DFT results

## NiTa2Se2S3 [Cmcm]
r²SCAN+rVV10 results
atomic volume: 20.7 Å3/atom

## cubic CdErRh2 [Fm-3m]
r²SCAN results
atomic volume: 17.5 Å3/atom

## AgVO3 [I41]
r²SCAN+U results
atomic volume: 12.2 Å3/atom
measured: AgVO3 (C2/c): volume = 14.08 Å³/atom (diffraction)

## monoclinic CsRaLuCl$_{6}$ [Pc, monoclinic]
PBE results
atomic volume: 35.5 Å3/atom

## orthorhombic Ni$_{2}$PtO$_{4}$ [Cmmm, orthorhombic]
PBE+U results
atomic volume: 11.5 Å3/atom

## TlAgTe [Pnma]
r²SCAN results
atomic volume: 28.5 Å3/atom
measured: volume = 27.63 Å³/atom (diffraction)

## monoclinic LiScS$_{2}$ [Cm, monoclinic]
r²SCAN results
atomic volume: 17.9 Å3/atom

## monoclinic CONS [C2/c, monoclinic]
r²SCAN+D4 results
atomic volume: 16.2 Å3/atom

## tetragonal LaSeBr [P4/nmm, tetragonal]
r²SCAN+rVV10 results
atomic volume: 31.1 Å3/atom

## monoclinic FeReF$_{7}$ [Cm, monoclinic]
r²SCAN+U results
atomic volume: 13.8 Å3/atom

## trigonal BaMg$_{2}$P$_{2}$ [P$\bar{3}$m1, trigonal]
r²SCAN+rVV10 results
atomic volume: 24.9 Å3/atom

## tetragonal BaMgSi [P4/nmm, tetragonal]
PBE results
atomic volume: 28.4 Å3/atom
measured: volume = 27.88 Å³/atom (diffraction)

## tetragonal AgMoF$_{8}$ [P4/n, tetragonal]
r²SCAN+U results
atomic volume: 13.1 Å3/atom

## Heusler Ru$_{2}$MnGa [Fm$\bar{3}$m, cubic]
r²SCAN results
atomic volume: 13.2 Å3/atom

## monoclinic KSbO$_{2}$ [C2/c, monoclinic]
r²SCAN results
atomic volume: 18.8 Å3/atom

## trigonal LiPdCrF$_{6}$ [P$\bar{3}$1c, trigonal]
PBE results
atomic volume: 12.0 Å3/atom

## orthorhombic RbV$_{2}$F$_{6}$ [Imma, orthorhombic]
r²SCAN+U results
atomic volume: 15.7 Å3/atom

## trigonal Cr$_{2}$MoTe$_{6}$ [P3m1, trigonal]
r²SCAN results
atomic volume: 27.8 Å3/atom

## scheelite ytterbium phosphate
r²SCAN results
atomic volume: 10.5 Å3/atom
measured: YbPO4 (I41/amd): volume = 11.52 Å³/atom (diffraction)

## rhombohedral strontium nitride chloride [R$\bar{3}$m, rhombohedral]
PBE results
atomic volume: 23.5 Å3/atom
measured: volume = 22.81 Å³/atom (diffraction)

## orthorhombic Ta$_{5}$Nb$_{5}$B$_{7}$C$_{3}$ [Amm2, orthorhombic]
PBE results
atomic volume: 11.5 Å3/atom

## Pm4Bi2O9 [C2/m]
r²SCAN results
atomic volume: 15.3 Å3/atom

## tetragonal Ni$_{4}$MnO$_{5}$ [I4/m, tetragonal]
r²SCAN+rVV10 results
atomic volume: 9.2 Å3/atom

## trigonal lithium magnesium nitride [P3m1, trigonal]
r²SCAN results
atomic volume: 10.4 Å3/atom

## cubic Au$_{4}$Al [P2$_{1}$3, cubic]
r²SCAN results
atomic volume: 17.0 Å3/atom
measured: volume = 16.59 Å³/atom (diffraction)

## tetragonal Cu$_{2}$MgS$_{2}$ [P4$_{2}$/nmc, tetragonal]
HSEsol results
atomic volume: 17.3 Å3/atom

## LiMnFeO3 [C2221]
r²SCAN results
atomic volume: 11.5 Å3/atom

## orthorhombic Pb$_{2}$TiTcO$_{6}$ [Pnc2, orthorhombic]
r²SCAN results
atomic volume: 12.6 Å3/atom

## cubic CsPtBr$_{3}$ [Pm$\bar{3}$m, cubic]
r²SCAN results
atomic volume: 29.3 Å3/atom

## rhombohedral Ca$_{2}$SeS [R$\bar{3}$m, rhombohedral]
r²SCAN+rVV10 results
atomic volume: 24.3 Å3/atom

## W4CrSi2B [I4/mcm]
r²SCAN results
atomic volume: 12.9 Å3/atom

## orthorhombic BBO [Imma, orthorhombic]
r²SCAN results
atomic volume: 11.7 Å3/atom
measured: BaB2O4 (R3c): volume = 13.70 Å³/atom (153 K, diffraction)